Calculated properties

LDA run on Ni, (11-20) film, about 8 Å thick, with Fe for the outermost Ni finished: work function = 3.78 eV
PBE run on D019 MgCd3 [P63/mmc], (0001) surface, 7.5 Å film (remark: doubtful: it includes the strain energy of another functional's geometry) finished: surface energy = 0.36 J m⁻²
PBE+D3 run on Al5P4As [Cm], neutral P-on-Al antisite (next to 2 As and 2 P), 30-atom cell, from the pure elements (remark: doubtful: it includes the strain energy of another functional's geometry) finished: defect formation enthalpy ΔH_f = 2.74 eV
PBEsol run on Cu2Sb-type MnAlGe (100) surface [P4/nmm], film thickness 9.6 Å finished: magnetic moment per atom = 0.75 Bohr magnetons per atom
PBEsol run on Pt3Zn3Ge2 [Pm], Mg substituting for Zn (next to 5 Pt and 1 Zn), 1 in 12 finished: cell parameter a = 5.434 Å, lattice constant b = 4.023 Å, lattice constant c = 5.718 Å, average distance from the dopant site to its 6 nearest neighbors = 2.693 Å, lattice volume change on a per-atom basis = 0.000 %
PBE run on HfZrCN [R3m] finished: cell parameter a = 3.271 Å, lattice constant c = 16.04 Å
AM05 run on BaAg2SnSe4 (010) surface [I222], film thickness 3.7 Å (remark: doubtful: it includes the strain energy of another functional's geometry) finished: surface energy = 0.24 J m⁻²
SCAN run on MoSTe, nanosheet (remark: doubtful) finished: conduction band minimum below the vacuum level = 3.28 eV
PBE+D3(BJ) run on AgAl5 (001) surface [P2/m], film thickness 6.9 Å finished: work function = 4.33 eV
PET-OMat-S (machine-learned potential) run on Ba2FeTaO6 [P4/mmm] finished: bulk modulus = 142 GPa
SevenNet-0 (machine-learned potential) run on LaFeGe3 (100) surface [I4mm], film thickness 8.6 Å finished: surface energy = 0.85 J m⁻²
r2SCAN run on InGaAsBi [R3m] finished: cell volume per atom = 30.4 Å^3/atom
SevenNet-l3i5 (machine-learned potential) run on MnFe3 [Cmmm] (remark: without LO-TO splitting) finished: maximum zone-center phonon frequency (no LO-TO splitting) = 255 cm⁻¹
LDA run on MnP2GeSe6 [C2], nanosheet, 1 ML finished: magnetic moment per atom = 0.50 Bohr magnetons per atom
PBE run on ScInO3 [C2/m], (100) surface, 17.3 Å film finished: conduction band minimum below the vacuum level = 4.29 eV
PBE run on WMoAl10 [P312], Zn_{Al} center (site 3 of 5), 1/30 substitution (remark: doubtful: it includes the strain energy of another functional's geometry) finished: energy of substitution = 0.46 eV
rev-vdW-DF2 run on GeSb2Se2Te2 [R3m], V_{Te}^0 center (3-fold site), 28-atom simulation cell, with respect to the elemental phases finished: defect formation enthalpy ΔH_f = 1.52 eV
PBEsol run on TaNbAsP (010) surface [Imm2], film thickness 5.1 Å (remark: doubtful: the cell's symmetry or starting geometry may have kept it from a lower structure) finished: average distance from each atom to its closest neighbor = 2.485 Å, geometric slab thickness excluding atomic radii = 3.560 Å, minimum interatomic distance = 2.431 Å
LAK run on Pb6S5Se (10-10) surface [P-3m1], film thickness 7.4 Å finished: conduction band minimum below the vacuum level = 3.98 eV
PBE0@PBE run on GeSiO4 (010) surface [Pc], film thickness 7.1 Å finished: calculated electronic band gap = 5.72 eV
PET-OMat-S (machine-learned potential) run on Zn2SiGeN4 [Pc] finished: enthalpy of formation = -0.54 eV per atom
HSEsol run on H2CrO2 [Cmc21], nanosheet, layer count 2 (remark: not the ground state) finished: magnetic moment per atom = 0.80 Bohr magnetons per atom
r2SCAN run on TaWMo2S8 [Pmm2], neutral Ta-on-Mo antisite (site 1 of 2), 24-atom cell, from the pure elements (remark: doubtful: it includes the strain energy of another functional's geometry) finished: defect formation enthalpy ΔH_f = -0.48 eV
LDA run on MnFeNi (11-20) surface [P3m1], film thickness 6.1 Å (remark: doubtful: it includes the strain energy of another functional's geometry) finished: surface energy = 3.45 J m⁻²
PBEsol run on SnGeSi4O12 [C222] (remark: doubtful) finished: hole eff. mass (directional harmonic avg.) = 2.344 m_0
PBEsol run on WP2 [C2/m] finished: DOS within ~0.2 eV of E_F = 0.273 states/eV per atom
RPBE run on HfS3, As_{S} center (4-fold site) in a sheet, doped with 16.7% arsenic (remark: doubtful) finished: work function = 5.46 eV
PBEsol run on 2H-Si (0001) surface, 19.1 Å slab, dangling bonds saturated with H (remark: doubtful: it includes the strain energy of another functional's geometry) finished: E_surf with the bulk solid and H2 molecules as reference states = 0.124 J m⁻²
PBE0@PBE run on orthorhombic GeS [Pnma], sheet, 1 layer finished: calculated electronic band gap = 2.97 eV [expt.: GeS (Pnma): band gap 1.6 eV (nanostructure, 60 layers, absorption edge)]
r2SCAN run on InGaZnO4 [Imma], In_{Ga}^0 center, 28-atom simulation cell, with respect to the elemental phases finished: defect formation enthalpy ΔH_f = 0.88 eV
PBE run on RbAlHf2S4O2 [Cmmm] (remark: doubtful: the cell and its end members may not have kept one structure) finished: ΔH_mix relative to RbAlHf2O6 (P4/mmm) and RbAlHf2S6 (P4/mmm) = -2.256 meV atom⁻¹
LDA run on TiNbGe2 (100) surface [Cmmm], film thickness 3.6 Å finished: work function = 3.65 eV